First-principles data

When a (111) film of Ni3Fe (about 10 Å thick, with Co for the outermost Ni) is calculated with revPBE, the workfunction is 4.62 eV. We ran DFT-r2SCAN on a (001) slab of titanium (Ti) (around 12 angstroms thick, outermost titanium swapped out for antimony) and found that its workfunction is 4.26 eV. When tetragonal AlCoFe2(110) surface [#123] (3.9 Å slab) is calculated with DFT-PBEsol, the workfunction is 4.64 eV. When the (001) surface of PdSe2 [Pa-3] (6.2 Å film) is calculated with DFT-PBEsol, the workfunction is 5.05 eV. In experiments on PdSe2 (puckered pentagonal layered, Pbca), the work function is 4.88 eV (film, 20 layers, Kelvin probe force microscopy).